Compound; Symmetry; System; observed; Functional; V/N [Å3/atom]
MgZnO2; P3m1; -; -; LDA+U; 11
rhombohedral Mo6W; R-3; -3% biaxial strain in the (0001) plane; -; PBEsol; 15
wurtzite GeSi; -; +1.2% uniaxial strain along [11-20]; -; GFN1-xTB (tight binding); 23
orthorhombic zirconium orthosilicate (ZrSiO4); P21212; -; ZrSiO4 (I41/amd): volume = 10.90 Å³/atom (diffraction); PBE; 10
trigonal Hf3N8Si3; P31c; -; -; r2SCAN; 13
monoclinic Ir2PdPtSi4; Pm; -1.2% biaxial strain in the (001) plane; -; PET-MAD-S 1.6 (machine-learned potential); 14
B2 ruthenium aluminide; -; -4.5% uniaxial strain along [001]; unstrained RuAl (Pm-3m): volume = 13.39 Å³/atom (diffraction); PET-OMAD-S (machine-learned potential); 13
cubic AsGaMo6; Pm-3; -2% biaxial strain in the (001) plane; -; PET-MAD-S 1.6 (machine-learned potential); 15